First-principles data

- hexagonal Zr3O (P6322, No. 182): revTPSS electronic DOS in a window of about ±0.2 eV centered on the Fermi energy 0.703 states/eV per atom
- trigonal NaLiZnTe2 (P3m1, No. 156): PBEsol min. optical phonon freq. at Γ (imag. as negative) 51.99 cm⁻¹
- monoclinic La4N2O3 (C2/m, No. 12), under biaxial strain of +0.8% in the (001) plane: HSE06 calculated lowest direct band-gap energy E_dir 2.863 eV, strain energy 1.014 meV atom⁻¹, avg. in-plane stress (+ = tension) 1.108 GPa
- tetragonal In3B2P5 (P4/mmm, No. 123): WC+SOC electronic DOS in a window of about ±0.2 eV centered on the Fermi energy 0.358 states/eV per atom
- triclinic C6Al2Cl10N2S4 (P-1, No. 2): r²SCAN+rVV10 volume per atom 21.6 Å3/atom [experiment: volume 22.63 Å³/atom (293 K, diffraction)]
- CdP2 (Pna21): PBEsol volume per atom 22.9 Å3/atom [experiment: volume 23.07 Å³/atom (diffraction)]
- Mo4AlGeC2 (P-6m2): optB88-vdW electronic DOS in a window of about ±0.2 eV centered on the Fermi energy 0.573 states/eV per atom
- monoclinic ZrMoWO8 (Cm, No. 8), uniaxial strain ∥ [010]: -1.5%: HSE06 electron effective mass 0.87 m0
- LaWO4 (I41/a): PBEsol volume per atom 14.0 Å3/atom
- monoclinic ordered Ba0.5Ca0.5SrZnBi2 (Cm, No. 8), under biaxial strain of +1.5% in the (001) plane: r2SCAN longest Ca bond length in the first coordination shell 3.409 Å, ε⊥ (normal to the (001) plane) -1.674 %
- SNF3 (Pnma): HSE06+D3 D_calc 2.239 g/cc, mean nearest-neighbour distance 1.485 Å, d_min(N–first shell) 1.401 Å, longest N bond length in the first coordination shell 1.401 Å
- Mo4TaN4 (I4/m): HSE06 electronic DOS in a window of about ±0.2 eV centered on the Fermi energy 0.206 states/eV per atom
- MgCdZn4O6 (P3), +3% biaxial strain in the (0001) plane: evGW@r²SCAN calculated band-gap energy 3.24 eV
- orthorhombic V5AgC2 (Immm, No. 71): r2SCAN volume per atom 11.7 Å3/atom
- monoclinic YIrAgAl5 (C2/m, No. 12), uniaxial strain ∥ [010]: +1%: r2SCAN electronic DOS in a window of about ±0.4 eV centered on the Fermi energy 0.311 states/eV per atom, strain energy 0.721 meV atom⁻¹, uniaxial stress σ (positive in tension) 1.159 GPa
- tetragonal TaCo (P4/mmm, No. 123): SevenNet-l3i5 (machine-learned potential) (remark: doubtful: it relaxed to a cell whose proportions differ from the given one's by over 8%) incompressibility 224 GPa